Calculated properties

Q: What does PET-OMat-S (machine-learned potential) give for MnSb (space group P63/mmc)?
A: The heat of formation is -0.04 eV/atom.
As measured, it has a formation enthalpy of -27.2 kJ/mol, or -0.141 eV/atom (hexagonal, 298 K).

Q: What does GGA-PBEsol give for ScZrGa2 (space group Pmmm, #47)?
A: The a-axis length is 3.044 angstrom, the cell parameter along the b axis is 3.925 angstrom, the c lattice constant is 6.055 angstrom, the density ρ is 6.326 g/cm3, the mean NN distance is 2.904 angstrom and the minimum distance between any two atoms is 2.899 angstrom.

Task: estimate the GGA-PBE result for a neutral Zr monovacancy (VZr) in Hf2ZrCN2 (space group P-3m1, #164) (24-atom supercell).
Answer: density of electronic states g(E) within roughly 0.4 eV on either side of the Fermi level 0.179 states/eV per atom

Task: estimate the GGA-PBE result for a neutral Na monovacancy (VNa) (site 2 of 2) in Na2Cd3S4 (space group P-43m, #215) (36-atom cell, chemical potentials of the pure elements) (remark: doubtful: it includes the strain energy of another functional's geometry).
Answer: formation energy E_f 3.43 eV

Q: What does GGA-PBE give for Hf3Zr2SnO2 (space group C2, #5) (remark: doubtful: it includes the strain energy of another functional's geometry)?
A: The heat of formation is -1.30 eV/atom.

Q: What does GGA-PBEsol give for InGaPSb (space group R3m, #160)?
A: The volume is 26.9 A^3/atom.

Q: What does GGA-PBE give for PtLi2H2 (space group I4/mmm)?
A: The density of electronic states g(E) within roughly 0.4 eV on either side of the Fermi level is 0.095 states/eV per atom.

Task: estimate the r²SCAN result for Al2NP (space group R-3m, #166).
Answer: density of electronic states g(E) within roughly 0.4 eV on either side of the Fermi level 0.173 states/eV per atom

Task: estimate the GGA-PBEsol result for a neutral O monovacancy (VO) (site 1 of 4) in BaSrTi2O6 (space group P4mm, #99) (30-atom supercell) (remark: doubtful: the moment doesn't fit the electron count, so bands are partly filled on this k-mesh).
Answer: M_tot per cell 0.878 μ_B and largest local spin magnetic moment μ_spin 0.126 μ_B

Q: What does PET-OMat-S (machine-learned potential) give for thortveitite-type Mn2P2O7 (remark: not the ground state)?
A: The volume is 11.9 A^3/atom.
In the lab, it shows a volume of 11.45 Å³/atom (diffraction).

Q: What does GGA-PBE give for RuPt4 (001) (space group Immm, #71) (film thickness 20.7 Å)?
A: The workfunction is 5.00 eV.

Task: estimate the GGA-PBE result for a (001) film of In (about 12 Å thick, with Fe for the outermost In).
Answer: mean NN distance 2.577 angstrom, vertical distance between the top and bottom atoms 7.080 angstrom and distance from a substituent to the closest unsubstituted atom of the slab 2.573 angstrom

Q: What does GGA-PBEsol give for a Pb dopant on a Ga site (PbGa) in SrLaGaO4 (space group I4mm, #107) (1 out of 5)?
A: The a-axis length is 3.938 angstrom, the c lattice constant is 12.62 angstrom, the average of the 6 shortest interatomic distances from the doping site is 2.263 angstrom and the per-atom volume change ΔV/V0 is 6.324 %.

Task: estimate the GGA-PBEsol result for an isolated sheet of NiP2SnSe6 (space group C2, #5) (2L).
Answer: largest local spin magnetic moment μ_spin 1.010 μ_B

Task: estimate the GGA-PBEsol result for the (100) surface of Sc5InN6 (space group C2/m) (4.8 Å film).
Answer: workfunction 3.52 eV

Task: estimate the GGA-PBEsol result for HfZrO4 (space group P21/m, #11).
Answer: a-axis length 6.268 angstrom, cell parameter along the b axis 3.571 angstrom, c lattice constant 6.269 angstrom, density ρ 8.440 g/cm3, mean NN distance 2.065 angstrom and conventional-cell β 110.6 deg

Q: What does GGA-PBE give for fcc Al (001) (film thickness 10.1 Å)?
A: The calculated electronic band gap is 0.00 eV.
As measured, bulk Al (Fm-3m) has a band gap of 0 eV (a metal, no gap).

Task: estimate the GGA-PBE result for a Pb dopant on a Mo site (PbMo) (next to 4 Mo and 8 Ru) in Mo3Ru5 (space group Pmm2, #25) (biaxially strained by +3% in the (001) plane ({10-10} in parent hexagonal indices), 1 out of 12 replaced).
Answer: density of electronic states g(E) within roughly 0.4 eV on either side of the Fermi level 0.968 states/eV per atom

Q: What does WC give for a neutral Li vacancy in Li (space group Im-3m) (54-atom cell)?
A: The density of electronic states g(E) within roughly 0.4 eV on either side of the Fermi level is 0.478 states/eV per atom.

Q: What does HSE06@PBE give for MgSn2Pb2Se3Te2 (space group Cm, #8)?
A: The calculated electronic band gap is 0.70 eV.

Task: estimate the GGA-PBE result for Ga4B2P5Sb (space group P3m1).
Answer: a-axis length 3.738 angstrom and c lattice constant 18.73 angstrom

Q: What does r2SCAN+rVV10 give for Zr2InC MAX phase (11-20) (film thickness 8.3 Å) (remark: doubtful: it includes the strain energy of another functional's geometry)?
A: The surface energy γ is 2.32 J/m2.

Task: estimate the PET-OMat-S (machine-learned potential) result for Hf4TlSn2 (space group Cmmm).
Answer: heat of formation 0.01 eV/atom

Task: estimate the GGA-PBE result for CuNiAl2 (space group P4/mmm, #123).
Answer: volume 12.7 A^3/atom